Calculated properties

formula; space group; case; functional; remark; theoretical band gap [eV]; observed
ScSb5; P21/m; -; HSE06; -; 0.00; -
NaYOsH6; F-43m; -; evGW0; -; 4.53; -
bixbyite indium(III) oxide; -; -; G0W0 with spin-orbit coupling; -; 2.90; band gap 2.9 eV (cubic bixbyite)
antimony triazide; P-1; start: r²SCAN; GW (G₀W₀@r2SCAN); -; 4.33; -
WTe4Cl6; C2/c; -; HSE06; -; 0.82; -
Sr2Sc2(B2O5)(BO3)2; P-1; -; DD-r2SCANH with spin-orbit coupling; -; 8.29; -
BaCdAsF; P4/nmm; -; HSE06+D3; -; 1.65; -
AgCd2AlS4; I-42m; -; HSE06; -; 2.46; -
Zr2TiO6; Pbcn; -; HSE06; -; 5.06; -
Sr3GdRhO6; R-3c; -; HSE06; -; 3.90; -
InSnO2; R-3m; -; r2SCAN+rVV10; -; 0.00; -
RbV3O8; P21/m; -; DD-r2SCANH with spin-orbit coupling; -; 4.37; -
PrPd3O4; Pm-3n; -; r2SCAN; 4f levels left out; 0.00; -
orthorhombic SrPbO3; Pnma; start: r²SCAN; GW (G₀W₀@r2SCAN); -; 1.57; band gap 1.76 eV (optical)
Ba6IrPd2; Pnnm; -; r2SCAN; -; 0.00; -
rocksaline MgMoN2; -; -; HSEsol; -; 1.23; -
HfSn7O16; Immm; -; r2SCANh; -; 3.19; -
Li2SiOS2; Cmc21; -; HSE06; -; 4.70; -
zeta-niobium(V) oxide; -; -; HSE06; -; 4.07; Nb2O5 (amorphous): band gap 3.4 eV
Ba3Ti2O7; I4/mmm; -; HSE06; -; 3.41; -
MnReF6; R-3; -; HSE06; -; 4.06; -
CaCN2; R-3m; -; HSE06; -; 4.86; -
GaSeCl; Pnnm; -; HSE06; -; 3.72; -
Cs2AlHF4; P4/mmm; -; HSE06; -; 5.57; -